Calculated properties

formula & symmetry & case & functional & remark & atomic volume [Å3/atom] & observed \\
\hline
BaAl2O4 & C2 & -2.4% uniaxial strain along [001] & PBEsol & - & 15 & unstrained BaAl2O4 (P6322): volume 14.88 Å³/atom (diffraction) \\
ZnAg$_2$GeS$_3$Te & No. 8 & - & SevenNet-0 (machine-learned potential) & - & 24 & - \\
Ti$_3$Zn$_2$Al & No. 123 & - & PBEsol & - & 15 & - \\
Rb2Na2HgAs2 & R-3m & - & PBEsol & - & 35 & - \\
Rb$_2$LiBi & No. 63 & +2% (001) biaxial strain & PBEsol & - & 41 & - \\
anatase-type ZrO2 & I41/amd & +1.2% biaxial strain in the (110) plane & PBEsol & - & 14 & unstrained ZrO2 (P21/c): volume 11.72 Å³/atom (diffraction) \\
ordered CdS$_{0.75}$Se$_{0.25}$ & No. 38 & - & r2SCAN & - & 26 & - \\
layered perovskite Rb$_2$MnF$_4$ & - & - & rMS-RPBEl & not the ground state & 20 & - \\
pseudowollastonite-type SrSiO$_3$ & - & - & PBEsol & - & 15 & volume 14.87 Å³/atom (293 K, diffraction) \\
1T-NbSe2 & P-3m1 & - & r2SCAN+D3(BJ) & - & 22 & NbSe2 (P-6m2): volume 22.24 Å³/atom (diffraction) \\
Mg$_2$Zn$_2$S$_3$Se & No. 6 & - & PBEsol & - & 22 & - \\
B19 VPt & - & - & LAK & - & 14 & VPt (P4/mmm): volume 14.08 Å³/atom (diffraction) \\
Ga$_3$BP$_4$ & No. 160 & +2% uniaxial deformation along [0001] & PET-MAD-S 1.6 (machine-learned potential) & - & 18 & - \\
HfO$_2$ & No. 29 & -1% (001) biaxial strain & r2SCAN & - & 11 & unstrained HfO2 (P21/c): volume 11.53 Å³/atom (diffraction) \\
chalcopyrite AgInS$_2$ & No. 122 & - & HSEsol+SOC & - & 24 & volume 24.16 Å³/atom (diffraction) \\
Rb$_3$NbSeTe$_3$ & No. 160 & -2.4% (0001) biaxial strain & PBEsol & - & 39 & - \\